In6Ga6S6Te5Se (P31m) by PET-OMat-S+D3(BJ) (machine-learned potential) → atomic volume 27.6 Å³ per atom
Zr2RuPtNi2Si4 (C222) by MACE-MPA-0 (machine-learned potential) → atomic volume 14.8 Å³ per atom
ferroelectric LiTaO3 (R3c) by MACE-MPA-0 (machine-learned potential) → atomic volume 10.9 Å³ per atom [experiment: volume = 10.57 Å³/atom (293 K, diffraction)]
Ga3PAsSb (P3m1) by DFT (LDA) → atomic volume 23.1 Å³ per atom
β-moly disilicide (P6$_{2}$22, hexagonal) by DFT (r2SCAN) → atomic volume 13.3 Å³ per atom [experiment: MoSi2 (I4/mmm): volume = 13.42 Å³/atom (diffraction)]
Al$_{4}$BGaN$_{6}$ (Cm, monoclinic) by DFT-PBE → atomic volume 10.0 Å³ per atom
AuCoSi$_{2}$ (Pmn2$_{1}$, orthorhombic) by DFT-PBE → atomic volume 14.3 Å³ per atom
Al$_{3}$InN$_{8}$SbY$_{3}$ (Pm, monoclinic) by PET-OMat-S+D3(BJ) (machine-learned potential) → atomic volume 13.9 Å³ per atom
Ba$_{2}$HfO$_{6}$Pb (P4/mmm, tetragonal) by PW91 → atomic volume 15.7 Å³ per atom
rubidium silicofluoride (Fm$\bar{3}$m, cubic) by DFT-PBE → atomic volume 17.9 Å³ per atom
iron(III) titanate (Cmcm, orthorhombic) by MACE-MPA-0 (machine-learned potential) (remark: not the ground state) → atomic volume 11.9 Å³ per atom [experiment: volume = 11.32 Å³/atom (diffraction)]
CaHfO2F2 (R3m) by SevenNet-l3i5 (machine-learned potential) → atomic volume 12.5 Å³ per atom
3R-niobium(IV) sulfide (R3m, rhombohedral) by PBE+D3(BJ) → atomic volume 18.5 Å³ per atom
CoCuFe4O8 (F-43m) by MACE-MPA-0 (machine-learned potential) → atomic volume 11.3 Å³ per atom
carbon (R$\bar{3}$m, rhombohedral) by rVV10 → atomic volume 9.0 Å³ per atom [experiment: C (Fd-3m): volume = 5.67 Å³/atom (303 K, diffraction)]
Co$_{2}$MoNbSi$_{2}$ (Pmn2$_{1}$, orthorhombic) by SevenNet-l3i5 (machine-learned potential) → atomic volume 13.0 Å³ per atom